DFT results

Formula  Space group  System  experimental value  Method  Remark  Result
tetragonal TiRuPb$_2$O$_6$  I4/m, tetragonal  -  -  r2SCAN  -  magnetization M 0.2 μ_B/atom
rhombohedral VGe$_2$Sb  R3m, rhombohedral  -  -  PBEsol  -  density of electronic states g(E) within roughly 0.2 eV on either side of the Fermi level 0.748 states/eV per atom; Fermi velocity averaged over the Fermi surface 2.509 10⁵ m/s
orthorhombic silica  Ima2, orthorhombic  -  -  GLLB-SC  doubtful  m$_h$* (harmonic average over directions) 4.459 m_0
PtSSe  -  2D form  -  GFN1-xTB (tight binding)  -  theoretical direct gap E$_g$,dir 1.385 eV
Ga2S2Te  I41md  -  -  PBE  -  theoretical direct gap E$_g$,dir 2.121 eV
CoRh  P3m1  -  -  MACE-MPA-0 (machine-learned potential)  -  ΔE$_f$ 0.1 eV atom⁻¹
monoclinic WNbSi$_4$  C2/m, monoclinic  -  -  PET-OMAD-S (machine-learned potential)  -  lowest optical phonon frequency at Γ (imaginary shown as negative) 166.7 1/cm
1T-platinum diselenide  -  -  volume 20.18 Å³/atom (diffraction)  LDA  -  volume per atom 19 Å3/atom
hexagonal SrFI  P6$_3$/mmc, hexagonal  -  -  HSE06  -  theoretical direct gap E$_g$,dir 4.797 eV
alpha-germanium nitride  -  [1$\bar{1}$00] axis strained uniaxially by -1.5%  unstrained Ge3N4 (α, P31c): a = 8.202, c = 5.941 Å, density 5.25 g/cm³  PBEsol  -  lattice parameter along the a axis 8.143 Å; unit-cell parameter c 5.966 Å; crystal density 5.258 g/cm^3; mean nearest-neighbour distance 1.831 Å; minimum first-shell distance around N 1.822 Å; d$_{max}$ from N to its first coordination shell 1.850 Å
monoclinic BiSbSe$_2$Te  P2/m, monoclinic  -  BiSbSe2Te (alloy, R-3m): band gap 0.16 eV (300 K, onset of infrared transmittance)  LDA (VWN)  -  theoretical band-gap energy 0.2 eV
monoclinic SnCuAg$_2$  P2$_1$/m, monoclinic  -  -  revPBE+SOC  -  theoretical band-gap energy 0.0 eV
hexagonal ordered InSe$_{0.5}$S$_{0.5}$  P$\bar{6}$m2, hexagonal  -  -  PET-OMat-S+D3(BJ) (machine-learned potential)  -  volume per atom 28 Å3/atom
rhombohedral TiCdN$_2$  R$\bar{3}$m, rhombohedral  -  -  GLLB-SC  -  m$_h$* (harmonic average over directions) 0.406 m_0
orthorhombic Ni$_3$PtFe$_4$  Cmmm, orthorhombic  uniaxially strained by +2% along [010], zero transverse strain  -  MACE-MPA-0 (machine-learned potential)  -  strain energy per atom 4.250 meV/atom; uniaxial stress σ (positive in tension) 5.466 GPa
cubic ordered Sn$_{0.375}$Si$_{0.625}$  P$\bar{4}$3m, cubic  -  -  B3LYP  -  theoretical band-gap energy 1.7 eV
L10 FePd  -  -  -  PBEsol  -  volume per atom 13 Å3/atom
cubic SnTiBa$_2$O$_6$  Fm$\bar{3}$m, cubic  -  -  PBEsol  -  volume per atom 13 Å3/atom
orthorhombic magnesium aluminate  Imma, orthorhombic  (010) in-plane biaxial strain of +1.2%  -  PET-OMat-S (machine-learned potential)  -  strain energy per atom 3.788 meV/atom; average of the two in-plane principal stresses (tension taken as positive) 5.101 GPa
PtS2  P-3m1  -  volume 18.26 Å³/atom (diffraction)  GFN1-xTB (tight binding)  -  volume per atom 16 Å3/atom
cinnabar (mercury sulfide)  P3$_2$21, trigonal  -  band gap 2.1 eV (red HgS)  LDA (VWN)  -  theoretical band-gap energy 1.0 eV
NiAs-type molybdenum mononitride  -  uniaxially strained by +2% along [1$\bar{1}$00], zero transverse strain  -  MACE-MPA-0 (machine-learned potential)  -  strain energy per atom 7.669 meV/atom; uniaxial stress σ (positive in tension) 11.93 GPa
rhombohedral AgLaO$_2$  R$\bar{3}$m, rhombohedral  -  -  PBEsol  -  m$_h$* (harmonic average over directions) 1.271 m_0
TiSiO4  F-43m  -  -  PBEsol  -  volume per atom 20 Å3/atom